At the r2SCAN level, hafnium tantalum vanadium carbide (HfTa2VC3) (R3m) (+2% equibiaxial strain in (0001), other strain components zero) shows a mean distance to the nearest neighbour of 2.188 Å, a shortest distance from Ta to its first shell of neighbours of 2.237 Å and a longest distance from Ta to its first shell of neighbours of 2.335 Å.

At the r²SCAN+rVV10 level, α-SnSe (shear strain of +2.25% between the [010] and [001] directions) shows a mean distance to the nearest neighbour of 2.756 Å, a shortest distance from Sn to its first shell of neighbours of 2.756 Å and a longest distance from Sn to its first shell of neighbours of 2.780 Å.

At the PBEsol level, SrAg6F8 (R-3) (remark: doubtful: it relaxed to a cell whose proportions differ from the given one's by over 8%) shows a mean electron effective mass of 0.68 m_e.

At the LDA level, Cd3HgS3Se (P4/mmm) (remark: doubtful) shows an extinction coefficient at 589 nm of 0.281.

At the r2SCAN level, Nb8Mn (I4/mmm) shows a volume of 17.1 Å³/atom.

According to r2SCAN, Hf3Mn2Co2 intermetallic (C2/m) has a net magnetic moment of 1.17 μB/atom.

At the PBEsol level, CaNbVO6 (Cm) (+4.5% shear strain between [010] and [100]) (remark: doubtful) shows a mean electron effective mass of 2.47 m_e.

According to PBEsol, Ni8CuRhAl10 intermetallic (I4/mmm) (+3% (001) biaxial strain) has a computed band gap of 0.00 eV.

According to PET-OMAD-S+D3(BJ) (machine-learned potential), C8H6I4 (P-1) (at 1.5 GPa) has a lowest optical phonon at the zone centre (negative if imaginary) of 42.72 cm⁻¹.

At the PBEsol+DMFT level, Mn3Pt4Ni intermetallic (Cmmm) (+2.4% uniaxial strain parallel to [100]) shows a computed band gap of 0.00 eV.

At the PBEsol level, NaAc2RuSe6 (Fm-3m) (remark: not the ground state) shows a formation energy of -0.94 eV/atom.

According to optB88-vdW, HfPdRuGa intermetallic (F-43m) has a density of states within about 0.2 eV of the Fermi level of 0.654 states/eV per atom and a mean Fermi velocity of 4.108 10⁵ m/s.

According to RPA@PBEsol, TiPdAu (I4mm) (remark: doubtful: it includes the strain energy of another functional's geometry) has a formation energy of -0.64 eV/atom.

At the PET-OMAD-S (machine-learned potential) level, indium gallium aluminum antimonide (InGa4Al2Sb7) (R3m) (-4.5% (0001) biaxial strain) shows an energy relative to the unstrained cell of 40.28 meV/atom and a mean in-plane stress, positive in tension of -5.107 GPa.

According to MACE-MPA-0+D3(BJ) (machine-learned potential), C2N2Te (Cmce) (remark: doubtful: it relaxed to a cell whose proportions differ from the given one's by over 8%) has a volume of 24.6 Å³/atom.

According to r2SCAN, CoPd2IrGe8 (C2) (at 6 GPa) has a longest distance from Ir to its first shell of neighbours of 2.722 Å and a change in volume of -3.953 %.

According to r2SCAN, VPd2 intermetallic (Immm) (-2% (010) biaxial strain) has a lattice constant a of 2.666 Å, a lattice constant b of 3.874 Å, a lattice constant c of 8.090 Å, a density of 10.49 g/cm³, a mean distance to the nearest neighbour of 2.661 Å and a shortest distance from Pd to its first shell of neighbours of 2.659 Å. In the lab, VPd2 (Immm) shows a = 2.75, b = 3.751, c = 8.25 Å (diffraction, on the paper's own axes).

According to HSE06, CuS2O7 (P-1) (at 3 GPa) has a computed band gap of 4.10 eV.

According to MVS, Ti4CrFe3 intermetallic (P4/mmm) has a density of states within about 0.2 eV of the Fermi level of 0.573 states/eV per atom.

According to HSE06, Cd4GeSiO8 (P2/m) has a volume of 11.2 Å³/atom.

According to HSE06, MoPt3 intermetallic (P63/mmc) has a density of states within about 0.2 eV of the Fermi level of 0.510 states/eV per atom.

At the rSCAN level, TaW5Mo4 (P4/mmm) (+3% biaxial strain in the (001) plane, other dimensions held) (remark: doubtful) shows a density of states within about 0.2 eV of the Fermi level of 0.526 states/eV per atom.

At the TM level, V8Al intermetallic (Immm) shows a density of states within about 0.2 eV of the Fermi level of 1.334 states/eV per atom.

According to TM, iron manganese silicide (FeMn2Si2) (Immm) (at the lattice parameters of FeTi2Si2) has a net magnetic moment of 1.45 μB/atom.